Simulation summary

At the HSE06@PBE level, magnesium indium sulfide (#186) shows a calculated smallest direct gap of 1.562 eV. At the DD-RSH-CAM level, hafnium tungstate (#164) shows a calculated smallest direct gap of 6.637 eV. At the vdW-DF3-opt1 level, Cs₂F₄O₂Te (#139) (2 GPa) shows a calculated smallest direct gap of 3.339 eV. At the Hartree-Fock level, AgAl₃As₂Se₂ (#115) shows a calculated smallest direct gap of 7.954 eV. According to HSE, Au₂BaP₄ (#70) has a calculated smallest direct gap of 1.173 eV. At the DD-r2SCANH level, germanium monoxide (#186) shows a calculated smallest direct gap of 3.233 eV. According to HSE, K₂LaO₄Y (#10) has a calculated smallest direct gap of 5.106 eV and a median energy of the optical transitions of 10.86 eV. At the GGA-PBEsol level, ClHRb₂ (#123) shows a calculated smallest direct gap of 3.416 eV. At the GGA-PBEsol level, GeHf₂O₈Sn (#119) ([110], [001] shear strain component = +1.5%) shows a calculated smallest direct gap of 3.181 eV. At the GW (G0W0@HSE06) level, CaS2C2O6F6 (R-3) (-1.2% biaxial strain in the (0001) plane) shows a calculated smallest direct gap of 10.94 eV. At the r2SCAN+D3(BJ) level, Cs2U2O7 (C2/m) (+2.25% biaxial strain in the (001) plane, other dimensions held) shows a calculated smallest direct gap of 1.946 eV. At the HSE12 level, Ag₂GeSe₂Te₂Zn (#5) (at the lattice parameters of Ag₂ZnSiSe₂Te₂) shows a calculated smallest direct gap of 0.920 eV. At the HSE06+D3(BJ) level, CS2 (Pa-3) shows a calculated smallest direct gap of 4.223 eV. According to GW (G0W0@HSE06), GeO₄Sn (#65) ((100) plane strained biaxially by +2.4%, remaining dimensions unchanged) has a calculated smallest direct gap of 3.035 eV. At the r²SCAN level, Al₆As₃In₂Sb₅ (#156) ((0001) plane strained biaxially by -1.5%, remaining dimensions unchanged) (remark: doubtful: the gap is so narrow that the bands may be crossed or inverted) shows a calculated smallest direct gap of 0.133 eV. According to LDA, wurtzite cadmium telluride (#186) has a calculated smallest direct gap of 0.672 eV. In experiments on CdTe (P63mc), the band gap is 1.47 eV (film, UV-Vis absorption).